Au₆AsPO₈ (space group P23) by SevenNet-0 (machine-learned potential) => atomic volume 15 A^3/atom
SiS₂ (space group P2₁/c) by PBE+D3(BJ) => lattice constant a 6.163 Å, cell length b 7.710 Å, lattice parameter c 5.825 Å, theoretical density 2.281 g cm⁻³, average nearest-neighbor distance ⟨d_NN⟩ 2.138 Å, lattice parameter β (conventional cell) 104.1 degrees; vs experimental value: SiS2 (Ibam): density = 2020 kg/m³ (298 K)
nickeline (NiAs) by vdW-DF2 => DOS within ~0.2 eV of E_F 0.670 states/eV per atom, average band velocity magnitude at E_F 5.022 10⁵ m/s
tantalum tungsten nitride TaWN₂ (space group Cm) by MACE-MPA-0 (machine-learned potential) (remark: doubtful: it relaxed to a cell whose proportions differ from the given one's by over 8%) => formation energy -0.5 eV atom⁻¹
BaB₂S₄ (space group Cc), +1.2% equibiaxial strain in (100) by HSE06@PBE => theoretical energy gap 3.6 eV
trigonal Se, +0.8% equibiaxial strain in (101̄0) by PBEsol+D3(BJ) => lowest optical-branch frequency at the BZ center (negative for an imaginary mode) 125.2 cm⁻¹
Ga₄P₃As (space group Amm2), pressurized to 3 GPa by GGA-PBE (remark: without LO-TO splitting) => highest-frequency Γ mode without LO–TO splitting 360 cm⁻¹
HfTi₃Si₃Ge (space group Pm) by r²SCAN => theoretical energy gap 0.0 eV
barium strontium titanium oxide BaSrTi₂O₆ (space group Cm) by rigid-ion Morse (force field) (remark: doubtful) => lowest optical-branch frequency at the BZ center (negative for an imaginary mode) 117.6 cm⁻¹
indium gallium aluminum antimonide InGaAl₂Sb₄ (space group P1), P1 ordering, 54% unlike pairs by LAK => direction-averaged hole mass m_h (harmonic mean) 0.147 m0
indium gallium aluminum selenide In₂GaAlSe₆ (space group P6̄m2) by r²SCAN (remark: doubtful) => single-crystal elastic constant C44 33.83 GPa, Voigt-Reuss-Hill Poisson ratio ν_VRH 0.340, isotropic aggregate V_P 4.266 km/s, isotropic aggregate V_S 2.101 km/s, Θ_D (elastic) 241.5 K
Nd-Ni-Cu-Zn compound NdNi₆Cu₃Zn₂ (space group P6₃/mmc) by GGA-PBE => formation energy -0.1 eV atom⁻¹
NiFe2O4 (space group Fd-3m), at 5 GPa by GGA-PBEsol => lattice constant a 7.976 Å, theoretical density 6.135 g cm⁻³, average nearest-neighbor distance ⟨d_NN⟩ 1.886 Å, average distance from the Ni site to its 4 nearest neighbors 1.875 Å; vs experimental value: NiFe2O4 (inverse spinel, Fd-3m) at ambient pressure: density = 5.37 g/cm³ (298 K, X-ray density); NiFe2O4 (spinel, Fd-3m) at ambient pressure: a = 8.32 Å (ceramic, quenched from 1570 K, X-ray powder diffraction)
C (space group Fmmm), ε_[100] = -1%, uniaxial by rev-vdW-DF2 => longest C bond length in the first coordination shell 1.423 Å, strain averaged over the two transverse directions 0.106 %
zirconium niobium nitride Zr₃Nb₂N₅ (space group R3̄m) by GGA-PBEsol => formation energy -1.7 eV atom⁻¹
PbFCl-type ZrOS, +1.5% equibiaxial strain in (001) by GGA-PBE (remark: doubtful) => relative permittivity ε_r (electronic contribution, averaged over directions) 10.30, directionally averaged long-wavelength refractive index 3.209
tetragonal TlS (space group I4/mcm), constrained to the TlSe lattice by GGA-PBE => lowest optical-branch frequency at the BZ center (negative for an imaginary mode) -28.62 cm⁻¹
Ni2Fe2N (space group P4/mmm) by GGA-PBEsol => lattice constant a 3.707 Å, lattice parameter c 3.692 Å, theoretical density 7.955 g cm⁻³, average nearest-neighbor distance ⟨d_NN⟩ 2.003 Å
chromium molybdenum nitride CrMoN₂ (space group Pmm2), -0.5% equibiaxial strain in (001) by GGA-PBEsol => atomic volume 9 A^3/atom
wurtzite ZnTe (space group P6₃mc) by r²SCAN => theoretical min. direct gap 1.899 eV; vs experimental value: ZnTe (P63mc): band gap = 2.3 eV (nanostructure, micro-photoluminescence of single nanowires at room temperature)
cesium tin lead iodide Cs₂SnPbI₆ (space group P4/m) by GGA-PBE => m_e* 0.17 m0
Cd5S3Se2 (space group R3m) by GGA-PBE => formation energy -0.6 eV atom⁻¹
TaNbCN (space group R-3m), R-3m order with 25% unlike pairs by GGA-PBEsol => lattice constant a 3.126 Å, lattice parameter c 30.72 Å, theoretical density 11.50 g cm⁻³, average nearest-neighbor distance ⟨d_NN⟩ 2.184 Å
Sc2InN3 (space group C2/m) by GGA-PBEsol => atomic volume 12 A^3/atom